Within r2SCAN meta-GGA, intermetallic Sr3Ir4In4 in #217 is found to have a volume of 24.6 Å³ per atom.
Within r2SCAN meta-GGA, intermetallic Ti3WAl2 in #123 is found to have a volume of 16.1 Å³ per atom.
Within r2SCAN meta-GGA, intermetallic TiTa2Fe3 in #123 is found to have a volume of 14.0 Å³ per atom.
Within r2SCAN meta-GGA, La2Pd3ZnGe4 (lanthanum palladium zinc germanide) in #115 is found to have a volume of 19.5 Å³ per atom.
Within r2SCAN meta-GGA, Ta5Ga2Si in I4/mcm is found to have a volume of 16.3 Å³ per atom.
PtIrO4 (platinum iridium oxide) in #10 was studied in r2SCAN meta-GGA, where its volume equals 10.7 Å³ per atom.
Within r2SCAN meta-GGA, PrRh2Ge2 (praseodymium rhodium germanide) in #139 is found to have a volume of 18.3 Å³ per atom. In the lab, it shows a volume of 17.95 Å³/atom (diffraction).
Within r2SCAN meta-GGA, intermetallic MgInGa2 in #123 is found to have a volume of 20.1 Å³ per atom.
Mo3Mn3B8 (molybdenum manganese boride) in #25 was studied in r2SCAN meta-GGA, where its volume equals 8.9 Å³ per atom.
Within r2SCAN meta-GGA, CaAgAu2 in Pmmn is found to have a volume of 20.2 Å³ per atom.
Within r2SCAN meta-GGA, CaSnO3 (calcium tin oxide) in #140 is found to have a volume of 12.5 Å³ per atom. As measured, CaSnO3 (Pm-3m) has a volume of 10.97 Å³/atom (diffraction).
PaTi2O6 (protactinium titanium oxide) in #162 was studied in r2SCAN meta-GGA, where its volume equals 12.0 Å³ per atom.